DFT results

r2SCAN predicts that Ti2GeSi3 [Pmmn] has a shear modulus of 105 GPa and a Young's modulus of 247 GPa.
r2SCAN gives Ra3OsO7 [#127] a bulk modulus of 77 GPa.
HSEsol gives CsErTe2 [#194] (remark: without LO-TO splitting) a top optical phonon of 161 cm-1.
HSE06 gives Tb2MgS4 [#122] (remark: 4f levels left out) a calculated least direct gap of 3.13 eV.
Meep, on r2SCAN with the gap of HSE06 gives Sr2FeTaO6 [P21/c] a wire-grid extinction ratio at 248 nm of 12.3 dB and a wire-grid transmittance at 248 nm of 65 %.
r2SCAN gives YCuSi [#194] a shear modulus of 61 GPa and a Young's modulus of 151 GPa.
r2SCAN gives ThPd [Cmcm] a volume of 25 Å³/atom. In the lab, ThPd (Pnma) shows a volume of 24.25 Å³/atom (diffraction).
ensemble Monte Carlo (on r2SCAN's valleys corrected by HSE06) gives β-ZnMoO4 a fall of the electrons' velocity between the field of its maximum and twice that field of 7 %, a maximum drift velocity of electrons of 0.97 10⁷ cm/s, a field at which electrons reach 90% of their maximum velocity of 500 kV/cm, an electron mobility along the field by Monte Carlo of 55 cm²/(V s), a mean energy of electrons at 300 kV/cm of 0.077 eV and a mean velocity of electrons over their first 50 nm at 300 kV/cm of 0.74 10⁷ cm/s.
r2SCAN+U with the gap of HSE06, with independent particles predicts that LiMnVO4 [#63] (gap: HSE06, wavelength: 234, period: 94, width: 28, height: 142) has a film's refractive index n at 234 nm of 2.58 and a film's extinction coefficient k at 234 nm of 0.99.
HSE06 gives CuZn2GaTe4 [I-42m] an energy of formation of -0.5 eV/atom.
r2SCAN predicts that Zr2AlN [#194] has a shear modulus of 105 GPa and a Young's modulus of 255 GPa.
r2SCAN predicts that ZrNbSn [#139] has a volume of 21 Å³/atom.
HSE06 gives 3R-MoS2 a calculated least direct gap of 2.14 eV and a calculated band gap with spin-orbit coupling of 1.39 eV.
r2SCAN+rVV10 gives Ti5Bi [#65] an energy of formation of -0.1 eV/atom.
HSE06 gives BaIn2P2 [P21/m] a calculated band gap of 0.9 eV.
r2SCAN+rVV10 gives HgIn2Ga2As4S [R3m] a density of 5.90 g/cm³, an energy above competing phases of 52 meV/atom and a cohesive energy of 3.09 eV/atom.
r2SCAN+rVV10 gives a (10-2) slab of SbAs3Te6 [#11] a surface energy of 0.2 J/m2.
HSE06 with spin-orbit coupling gives HfIn4C4 [#164] an inversion energy by HSE06 (negative if inverted) of 0.33 eV, a band gap by HSE06 with spin-orbit coupling of 0.00 eV and a topological band gap by HSE06 of 0.00 eV.
a thermal average over PBEsol's bands (fitted to HSE06's) predicts that MoSeS [#164] has an electrons' conductivity mass on HSE06's bands of 0.732 mₑ.
AMSET without the carriers' screening of phonons (r2SCAN's bands fitted to HSE06's, with spin-orbit coupling) gives wurtzite ZnS [P63mc] a mobility of holes at 600 K by AMSET of 8 cm²/(V s), a peak power factor with holes at 600 K by AMSET of 13.2 μW/(cm K²), a Seebeck coefficient with 10¹⁹ holes per cm³ at 600 K by AMSET of 454 μV/K, a peak figure of merit with holes at 600 K for an assumed lattice of 0.45, a mobility of holes at 600 K by AMSET along the second-best axis of 9 cm²/(V s) and a rate at which polar phonons scatter holes in the pure crystal at 600 K of 189.8 per ps.
HSE06 predicts that BaCuTeF [#129] has a net moment of 0.0 μB/atom.
r2SCAN, with independent particles predicts that MnCo3Ga4 [#123] has a film's extinction coefficient k at 193 nm of 2.72, a film's refractive index n at 193 nm of 2.56 and a thickness for an optical density of 3 at 193 nm of 37 nm.
the Boltzmann equation for a metal (r2SCAN, scaled by Ziman's formula, with PBEsol's spin-orbit correction) gives HfZr2N [#20] (spin-orbit: if heavy) a phonon-limited resistivity at 77 K by Ziman's formula in r2SCAN, with any correction for spin-orbit coupling of 10.70 μΩ cm.
r2SCAN predicts that MgZr5Ru6 [#71] has a phonon-limited resistivity at 300 K along the best direction of 5.31 μΩ cm.